{"formula": "ZrCuSiAs-type LaZnAsO", "xc": "DFT-HSE06", "calculated band gap [eV]": 1.31, "measured": "band gap 1.5 eV (tetragonal ZrCuSiAs-type, quoted from earlier work)"}
{"formula": "9R-SiC", "xc": "DFT-HSE06", "calculated band gap [eV]": 3.19, "measured": "SiC (6H, P63mc): band gap 3.02 eV (0 K, indirect)"}
{"formula": "KCuZrSe3", "sg": "Cmcm, No. 63", "xc": "DFT-HSE06", "calculated band gap [eV]": 1.04, "measured": "band gap 0.9 eV (powder, diffuse reflectance)"}
{"formula": "LaCoSn2", "sg": "Cmcm", "xc": "DFT-r2SCAN", "calculated band gap [eV]": 0.00}
{"formula": "Sm2Te3O12", "sg": "P-3m1", "xc": "DFT-HSE06", "remark": "4f levels left out", "calculated band gap [eV]": 4.12}
{"formula": "Li31MnO8SeCl15", "sg": "P4mm", "xc": "DFT-HSE06", "calculated band gap [eV]": 4.33}
{"formula": "LiMo2N3", "sg": "P6322", "xc": "DFT-HSE06", "calculated band gap [eV]": 0.82}
{"formula": "Sc2PtGe", "sg": "P2_1/m, No. 11", "xc": "DFT-r2SCAN", "calculated band gap [eV]": 0.00}
{"formula": "SrBiO2Cl", "sg": "Cmcm, No. 63", "xc": "DFT-HSE06", "calculated band gap [eV]": 4.51, "measured": "band gap 3.5 eV (powder)"}
{"formula": "GaTe", "sg": "R3m", "xc": "DD-r2SCANH with spin-orbit coupling", "calculated band gap [eV]": 1.04, "measured": "GaTe (layered, C2/m): band gap 1.8 eV (0 K)"}
{"formula": "Zr3Se", "sg": "P4/nmm, No. 129", "xc": "DFT-r2SCAN", "calculated band gap [eV]": 0.00}
{"formula": "FrCsS", "sg": "Pnma, No. 62", "xc": "DFT-HSE06", "calculated band gap [eV]": 2.76}
{"formula": "Mg3Al2Ge3P8", "sg": "P-4, No. 81", "xc": "DFT-HSE06", "calculated band gap [eV]": 2.06}
{"formula": "PtTiCl6", "sg": "Fdd2, No. 43", "xc": "r2SCAN+U", "calculated band gap [eV]": 1.62}
{"formula": "Sc3N2H3", "sg": "R-3m, No. 166", "xc": "DFT-HSE06", "calculated band gap [eV]": 0.00}
{"formula": "Li5AlTe4", "sg": "P2_1/m, No. 11", "xc": "DFT-r2SCAN", "calculated band gap [eV]": 2.37}